Computed values

Ba2Ag4InSn3 (C222), Ge substituting for Sn (5-fold site), 1 in 9 / HISS / density of electronic states g(E) within roughly 0.4 eV on either side of the Fermi level 0.425 states/eV per atom
Sr2Pt4GaAl3 (C222) / GGA-PBEsol / density of electronic states g(E) within roughly 0.4 eV on either side of the Fermi level 0.488 states/eV per atom
W2SiC (Pmm2) / LDA / density of electronic states g(E) within roughly 0.4 eV on either side of the Fermi level 0.540 states/eV per atom
AlNV2 (R-3m, no. 166), neutral vanadium antisite on the aluminum site, 28-atom cell / vdW-DF2 / density of electronic states g(E) within roughly 0.4 eV on either side of the Fermi level 0.876 states/eV per atom
CGeSi2 (Pmc2_1, no. 26), neutral silicon vacancy (site 4 of 4), 32-atom cell / v2-sregTM / density of electronic states g(E) within roughly 0.4 eV on either side of the Fermi level 0.201 states/eV per atom
Cu2Ge2Mg2Y (R-3m, no. 166) / LDA / density of electronic states g(E) within roughly 0.4 eV on either side of the Fermi level 0.217 states/eV per atom
Al2Au4CaSc (R-3m, no. 166), silicon atom occupying an aluminum lattice site, 1 in 8 / SOGGA / density of electronic states g(E) within roughly 0.4 eV on either side of the Fermi level 0.416 states/eV per atom
Co9FeIn2N3 (P-3m1, no. 164) / N12 / density of electronic states g(E) within roughly 0.4 eV on either side of the Fermi level 0.872 states/eV per atom / degree of spin polarisation around E_F -49.47 % / largest atomic spin magnetic moment 3.005 μ_B
GeIr2LaP (P4/nmm, no. 129), neutral phosphorus antisite on the iridium site (4-fold site), 30-atom cell / GGA-PBEsol / density of electronic states g(E) within roughly 0.4 eV on either side of the Fermi level 0.464 states/eV per atom
S2Sc6Se3Si (C2/m, no. 12) / vdW-DF2 / density of electronic states g(E) within roughly 0.4 eV on either side of the Fermi level 0.503 states/eV per atom
CScSeY (P6_3mc, no. 186), neutral selenium vacancy, 32-atom cell / r2SCAN+SOC / density of electronic states g(E) within roughly 0.4 eV on either side of the Fermi level 0.238 states/eV per atom
Ge4Pd3Ru (Pm, no. 6) / revTPSS / density of electronic states g(E) within roughly 0.4 eV on either side of the Fermi level 0.337 states/eV per atom
CuPt3 (Cmmm, no. 65), neutral copper vacancy, 32-atom cell / r2SCAN+D3(BJ)-ATM / density of electronic states g(E) within roughly 0.4 eV on either side of the Fermi level 0.907 states/eV per atom
InZnZr2 (P4/mmm, no. 123), neutral indium antisite on the zinc site, 32-atom cell / GGA-PBEsol / density of electronic states g(E) within roughly 0.4 eV on either side of the Fermi level 0.779 states/eV per atom
InGaSb2 (C222), Cd substituting for In, 1 in 8 / vdW-DF-cx / density of electronic states g(E) within roughly 0.4 eV on either side of the Fermi level 0.385 states/eV per atom
Co2Rh9Zn (P4/mmm, no. 123), neutral cobalt vacancy, 48-atom cell / r2SCAN+rVV10 / density of electronic states g(E) within roughly 0.4 eV on either side of the Fermi level 1.060 states/eV per atom / degree of spin polarisation around E_F -23.61 % / total magnetic moment per cell 29.05 μ_B / largest atomic spin magnetic moment 2.278 μ_B
infinite-layer CuO2Sr (P4/mmm, no. 123), scandium atom occupying a strontium lattice site, 1 in 8 / r2SCAN+SOC / density of electronic states g(E) within roughly 0.4 eV on either side of the Fermi level 0.171 states/eV per atom
AlRh7 (Fm-3m, no. 225), neutral aluminum vacancy, 32-atom cell / r²SCAN / density of electronic states g(E) within roughly 0.4 eV on either side of the Fermi level 1.011 states/eV per atom
Hf2GaN (R3m), neutral Ga vacancy, 28-atom cell / r²SCAN / density of electronic states g(E) within roughly 0.4 eV on either side of the Fermi level 0.418 states/eV per atom
Ba2CuO3 (Immm) / GGA-PBEsol / density of electronic states g(E) within roughly 0.4 eV on either side of the Fermi level 0.128 states/eV per atom
FeMn (P-6m2, no. 187), chromium atom occupying an iron lattice site, 1 in 18 / AM05 / density of electronic states g(E) within roughly 0.4 eV on either side of the Fermi level 1.213 states/eV per atom
MgNi3 (P-4m2, no. 115), neutral magnesium antisite on the nickel site (16-fold site), 24-atom cell / optB88-vdW / density of electronic states g(E) within roughly 0.4 eV on either side of the Fermi level 0.936 states/eV per atom
Sb3SrZn3 (R-3, no. 148), neutral zinc interstitial, 28-atom cell / HSE / density of electronic states g(E) within roughly 0.4 eV on either side of the Fermi level 0.200 states/eV per atom
In5Sc3 (Cmmm, no. 65), neutral indium vacancy (site 2 of 3), 32-atom cell / GGA-PBEsol / density of electronic states g(E) within roughly 0.4 eV on either side of the Fermi level 0.680 states/eV per atom
B2 VRu (Pm-3m), Lu substituting for V, 6.25% Lu / MS0 / density of electronic states g(E) within roughly 0.4 eV on either side of the Fermi level 1.250 states/eV per atom
inverse spinel cobalt orthotitanate (Imma, no. 74) / GGA-PBEsol (remark: not the ground state; doubtful: the moment doesn't fit the electron count, so bands are partly filled on this k-mesh) / density of electronic states g(E) within roughly 0.4 eV on either side of the Fermi level 0.712 states/eV per atom / degree of spin polarisation around E_F -56.17 % / largest atomic spin magnetic moment 2.498 μ_B [lab value: Co2TiO4 (alloy, Fd-3m): ordered moment 2.11 μB (for Co, 1.6 K, neutron powder diffraction)]
Ba2IrMgO6 (Fm-3m, no. 225), strontium atom occupying a magnesium lattice site, 1 in 4 / r²SCAN (remark: not the ground state) / density of electronic states g(E) within roughly 0.4 eV on either side of the Fermi level 0.332 states/eV per atom / degree of spin polarisation around E_F 32.82 % / largest atomic spin magnetic moment 1.480 μ_B
Mo6CoPt (P4/mmm), neutral Mo-on-Co antisite, 32-atom cell / HSE / density of electronic states g(E) within roughly 0.4 eV on either side of the Fermi level 0.648 states/eV per atom / degree of spin polarisation around E_F -5.42 % / total magnetic moment per cell 5.423 μ_B / largest atomic spin magnetic moment 1.949 μ_B
TaPt2Pd (Pmmn), Zr substituting for Ta, 1 in 8 / r²SCAN / density of electronic states g(E) within roughly 0.4 eV on either side of the Fermi level 0.435 states/eV per atom
Ir3Rh2 (I4/mmm), neutral Rh vacancy, 25-atom cell / r²SCAN / density of electronic states g(E) within roughly 0.4 eV on either side of the Fermi level 1.070 states/eV per atom
AuBa2Zn3 (Fmmm, no. 69) / PBEsol+D3(BJ) / density of electronic states g(E) within roughly 0.4 eV on either side of the Fermi level 0.723 states/eV per atom
Sc5Si3 (P6_3/mcm, no. 193), bismuth atom occupying a silicon lattice site, 1 in 12 / HSE / density of electronic states g(E) within roughly 0.4 eV on either side of the Fermi level 0.454 states/eV per atom